First-principles data

crystal  space group  method  modulus of elasticity in shear [GPa]  Young's modulus E [GPa]  experimental value
ReB2  R-3m, rhombohedral  DFT-r2SCAN  291  681  ReB2 (P63/mmc): shear modulus 276 GPa (polycrystal, 300 K, resonant ultrasound spectroscopy), Young's modulus 712 GPa
CsBa20O20  Cmmm  r²SCAN+rVV10  21  54  -